Calculated properties

[rVV10] triclinic C10H5ClF2N2OS (P-1, no. 2): lattice constant a = 6.856 Å, lattice constant b = 7.033 Å, lattice constant c = 12.02 Å, density = 1.782 g/cm³, mean distance to the nearest neighbour = 1.255 Å; vs experiment: a = 6.929, b = 7.33, c = 12.179 Å (single crystal, 296 K, single-crystal XRD, on the paper's own axes)
[HSE06 hybrid DFT] Fe9Al8In4 (P1), +1.5% biaxial strain in the (100) plane: net moment = 0.98 μB/atom
[PBEsol+DMFT] tetragonal La2Ni4Al3Si (P-4m2, no. 115): largest lasting moment of a d shell in the paramagnet = 0.084 μB, largest instantaneous moment of a d shell = 0.987 μB, mass enhancement of the quasiparticles = 1.137
[DFT (PBEsol)] La5Cd2Sn (I4/mcm), on the lattice of La5Zn2Sn: density of states within about 0.4 eV of the Fermi level = 1.202 states/eV per atom
[DFT (PBEsol)] orthorhombic copper germanium selenide (Fdd2, no. 43): lattice constant a = 7.843 Å, lattice constant b = 23.54 Å, lattice constant c = 11.07 Å, density = 5.678 g/cm³, mean distance to the nearest neighbour = 2.379 Å, shortest distance from Se to its first shell of neighbours = 2.367 Å; vs experiment: Cu2GeSe3 (tetragonal): density = 5.46 g/cm³
[HSE06 hybrid DFT] rhombohedral PbCd4Te5 (R3m, no. 160): computed smallest direct gap = 1.639 eV
[DFT (PBEsol)] tetragonal Cu5Zn4In (P4/mmm, no. 123): volume = 13.1 Å³/atom
[MACE-MPA-0 (machine-learned potential)] tetragonal Sr4ZnO5 (I4/m, no. 87) (remark: without LO-TO splitting): top optical phonon = 385 cm-1
[r2SCAN+D3(BJ)] trigonal AlPGeS (P3m1, no. 156): bulk modulus = 38 GPa
[r2SCAN meta-GGA] hexagonal lanthanum oxysulfide (P-3m1, no. 164), under biaxial strain of +3% in the (0001) plane: lattice constant a = 4.176 Å, lattice constant c = 6.778 Å, density = 5.546 g/cm³, mean distance to the nearest neighbour = 2.495 Å, shortest distance from O to its first shell of neighbours = 2.350 Å, longest distance from O to its first shell of neighbours = 2.489 Å; vs experiment: unstrained La2O2S (Ce2O2S type, P-3m1): a = 4.052, c = 6.941 Å; unstrained La2O2S (P-3m1): density = 5.87 g/cm³ (293 K)
[MS0] Au2CuSb (P4/mmm): density of states within about 0.2 eV of the Fermi level = 0.316 states/eV per atom, mean Fermi velocity = 8.063 10⁵ m/s
[HSE06 hybrid DFT] Sn3Pb3STe5 (Cm), -1.6% biaxial strain in the (001) plane: volume = 31.9 Å³/atom
[PET-MAD-S 1.6 (machine-learned potential)] monoclinic Sr2RuAgZn6 (C2/m, no. 12): volume = 21.9 Å³/atom
[optPBE-vdW] triclinic C6H16O4P2 (P-1, no. 2), under 4 GPa: computed band gap = 3.35 eV
[DFT (PBEsol)] ZnSe (P63/mmc): volume = 18.5 Å³/atom; vs experiment: ZnSe (F-43m): volume = 22.55 Å³/atom (diffraction)
[r2SCAN meta-GGA] ScPd2Al3 (P6/mmm): density of states within about 0.2 eV of the Fermi level = 0.404 states/eV per atom, shear modulus (Hill average) = 73.02 GPa, Young's modulus (Hill average) = 184.2 GPa, elastic constant C11 = 207.6 GPa, elastic constant C12 = 75.09 GPa, elastic constant C13 = 79.45 GPa
[r2SCAN meta-GGA] trigonal Sn2BeCd3Se6 (P3m1, no. 156) (remark: doubtful: the gap is so narrow that the bands may be inverted): hole mass (harmonic mean over directions) = 0.423 m_e
[DFT (PBEsol)] orthorhombic EuMg5 (Cmmm, no. 65) (remark: not the ground state): density = 3.033 g/cm³, mean distance to the nearest neighbour = 3.120 Å, lattice constant a = 5.192 Å, lattice constant b = 11.19 Å, lattice constant c = 5.155 Å, shortest distance from Mg to another atom = 3.056 Å; vs experiment: EuMg5 (P63/mmc): density = 2.7 g/cm³ (X-ray density, X-ray diffraction)
[PET-OMat-S (machine-learned potential)] monoclinic WPO4F (C2/c, no. 15), under biaxial strain of +1% in the (001) plane: energy relative to the unstrained cell = 1.069 meV/atom, mean in-plane stress, positive in tension = 1.223 GPa
[BLYP] trigonal Hf2TiW3C2 (P3m1, no. 156): density of states within about 0.2 eV of the Fermi level = 0.957 states/eV per atom
[HSE06 hybrid DFT] hexagonal YAuSi (P63/mmc, no. 194): volume = 20.6 Å³/atom; vs experiment: YAuSi (P63mc): volume = 20.03 Å³/atom (diffraction)
[WC] rhombohedral GdCuO3 (R-3c, no. 167): net moment = 1.40 μB/atom
[HSE06 hybrid DFT] monoclinic Sr2LuBiO6 (C2/m, no. 12): volume = 14.6 Å³/atom
[bond-order (force field)] ZnTe (P6422), -2% biaxial strain in the (10-10) plane: volume = 24.2 Å³/atom; vs experiment: unstrained ZnTe (F-43m): volume = 28.22 Å³/atom (diffraction)
[r2SCAN meta-GGA] tetragonal germanium diselenide (I-42d, no. 122), under biaxial strain of +1.6% in the (001) plane: volume = 28.6 Å³/atom
[GW (G0W0 from PBEsol)] hexagonal titanium carbide (P-6m2, no. 187), in the unit cell of MoC (remark: doubtful): mean Fermi velocity = 3.384 10⁵ m/s
[EAM (force field)] Ti2Ag5 (R-3m), at 3 GPa: volume = 16.9 Å³/atom
[r2SCAN meta-GGA] Mg2PtPd3 (Cmmm), +1.5% biaxial strain in the (001) plane: lattice constant a = 4.076 Å, lattice constant b = 12.40 Å, lattice constant c = 3.687 Å, density = 10.04 g/cm³, mean distance to the nearest neighbour = 2.713 Å, shortest distance from Pd to its first shell of neighbours = 2.676 Å
[r2SCAN meta-GGA] rhombohedral PtNi2Ge4 (R-3m, no. 166), under biaxial strain of -1.2% in the (0001) plane: lattice constant a = 3.771 Å, lattice constant c = 25.59 Å, density = 9.533 g/cm³, mean distance to the nearest neighbour = 2.429 Å, shortest distance from Pt to its first shell of neighbours = 2.574 Å, longest distance from Pt to its first shell of neighbours = 2.580 Å
[HSE06 hybrid DFT] La6GeSb2 (Amm2): density of states within about 0.2 eV of the Fermi level = 0.910 states/eV per atom
[DFT (PBEsol)] trigonal Lu9Al3SO2 (P-3m1, no. 164) (remark: without LO-TO splitting): top optical phonon = 439 cm-1
[HSE06 hybrid DFT] monoclinic Nb2MnSe4 (C2/m, no. 12), FM spin arrangement: computed band gap = 0.00 eV